First-principles data

We ran PBE on MoRe [Cmm2] (at 6 GPa) and found that its volume is 15.1 Å³/atom. We ran PBE on orthorhombic Zr₃BiN [Cmcm] and found that its density is 8.597 g/cm³, its mean distance to the nearest neighbour is 2.439 Å, its lattice constant a is 3.541 Å, its lattice constant b is 12.28 Å, its lattice constant c is 8.827 Å and its mean distance from the Bi site to its 8 nearest neighbours is 3.048 Å. We ran PET-OMat-S (machine-learned potential) on TiVMoN3 [P3m1] and found that its volume is 9.5 Å³/atom. When rhombohedral AgCu₂Sn [R3m] is calculated with r2SCAN, the lattice constant a is 4.460 Å, the lattice constant c is 22.02 Å, the density is 9.291 g/cm³, the mean distance to the nearest neighbour is 2.627 Å, the shortest distance from Cu to its first shell of neighbours is 2.572 Å and the longest distance from Cu to its first shell of neighbours is 3.254 Å. When hexagonal WN [P6₃/mmc] is calculated with r2SCAN, the density of states within about 0.2 eV of the Fermi level is 0.381 states/eV per atom and the mean Fermi velocity is 8.334 10⁵ m/s. We ran PW91 on AlB2-type MgB2 [P6/mmm] (at 3 GPa) and found that its resistivity times mean free path, ρλ (in the basal plane) is 8.395 10⁻¹⁶ Ω m² and its resistivity times mean free path, ρλ (along c) is 10.31 10⁻¹⁶ Ω m². We ran PET-MAD-S 1.6 (machine-learned potential) on tetragonal Ti₃BC₂ [I4/mmm] (pressure: 16 GPa) and found that its volume is 10.0 Å³/atom. When monoclinic Sc₂GeHfO₇ [Cm] is calculated with mBJ, the electron effective mass is 2.37 m_e. When HfZr3O8 [I-42m] (+1.5% biaxial strain in the (110) plane) is calculated with PET-OMat-S (machine-learned potential), the energy relative to the unstrained cell is 3.627 meV/atom and the mean in-plane stress, positive in tension is 3.011 GPa. We ran PBEsol on anhydrite (CaSO4) [Cmcm] (-1.5% biaxial strain in the (010) plane) and found that its energy relative to the unstrained cell is 3.168 meV/atom and its mean in-plane stress, positive in tension is -2.321 GPa. We ran r2SCAN on monoclinic ScGaO₃ [Cm] (under biaxial strain of -2.4% in the (010) plane) and found that its lattice constant a is 11.55 Å, its lattice constant b is 3.137 Å, its lattice constant c is 6.255 Å, its density is 4.978 g/cm³, its mean distance to the nearest neighbour is 1.922 Å and its shortest distance from Ga to its first shell of neighbours is 1.858 Å. We ran PBE on A15 Nb₃Pb and found that its volume is 19.3 Å³/atom. In the lab, it shows a volume of 18.96 Å³/atom (diffraction). We ran PBEsol on AlIn3Sb2N2 [Cmm2] (at 3 GPa) and found that its calculated band gap is 0.00 eV. We ran optB88-vdW on GaAlAsSb [P3m1] (remark: without LO-TO splitting) and found that its highest zone-center phonon is 341 cm-1. When Ba2OTe [P3m1] (at 4.5 GPa) is calculated with HSE06@PBE, the calculated smallest direct gap is 1.578 eV. When Ba2OTe (P4/nmm) at ambient pressure is measured, the band gap is 2.93 eV (single crystal, optical absorption edge). When trigonal ordered Sn₀.₂₅Si₀.₇₅O₂ [P3m1] is calculated with revTPSS, the electron effective mass is 0.77 m_e. We ran SevenNet-0 (machine-learned potential) on rhombohedral In₅Ga₂PAs₆ [R3m] and found that its bulk modulus is 48 GPa. When monoclinic Hf₃Si₃N₈ [Pm] is calculated with HSE06@PBE, the calculated band gap is 3.52 eV. When trigonal Cr₂PtSe₂Te₄ [P3m1] is calculated with r2SCAN, the magnetic moment is 0.59 μB/atom. We ran MACE-MPA-0 (machine-learned potential) on tetragonal TaGeSi [I4mm] and found that its formation energy is -0.28 eV/atom. When orthorhombic PbCd₄Se₅ [Imm2] (under biaxial strain of -0.75% in the (010) plane) is calculated with WC, the calculated band gap is 1.22 eV. We ran EAM (force field) on B2 CoFe [Pm3̄m] (+1% uniaxial strain parallel to [111]) and found that its energy relative to the unstrained cell is 1.069 meV/atom and its uniaxial stress, positive in tension is 2.956 GPa. When rhombohedral ordered LiTa₀.₅Nb₀.₅O₃ [R3] (applied [112̄0]–[0001] shear of +1.12%) is calculated with HSE06@PBE, the calculated smallest direct gap is 5.481 eV. When tetragonal TlH₂F [P4/mmm] is calculated with SevenNet-0 (machine-learned potential), the formation energy is -0.22 eV/atom. We ran LDA on monoclinic AlB₅N₆ [Cm] and found that its volume is 6.5 Å³/atom. We ran PET-OMat-S (machine-learned potential) on monoclinic ordered Ta₀.₂₅Nb₀.₇₅P [C2/m] and found that its volume is 16.5 Å³/atom. When orthorhombic ordered InSe₀.₅S₀.₅ [Pmn2₁] (pressure: 6 GPa) is calculated with GLLB-SC, the electron effective mass is 0.24 m_e. When tetragonal Ta₄BC [P4/nbm] is calculated with PET-OMAD-S (machine-learned potential), the bulk modulus is 257 GPa. When tetragonal BaNbPO₂ [P4/mmm] is calculated with PBEsol, the formation energy is -1.95 eV/atom. When cubic V₂HfSi [Fm3̄m] is calculated with PBEsol (remark: doubtful), the lattice constant a is 6.128 Å, the density is 8.905 g/cm³, the mean distance to the nearest neighbour is 2.653 Å, the shortest distance from V to its first shell of neighbours is 2.653 Å and the longest distance from V to its first shell of neighbours is 2.653 Å. When Ta3Nb5N8 [Imm2] (+1.2% uniaxial strain along [001]) is calculated with PET-OMAD-S (machine-learned potential), the volume is 10.5 Å³/atom. When tetragonal Co₂NiPt [I4/mmm] is calculated with SevenNet-0 (machine-learned potential), the volume is 12.2 Å³/atom.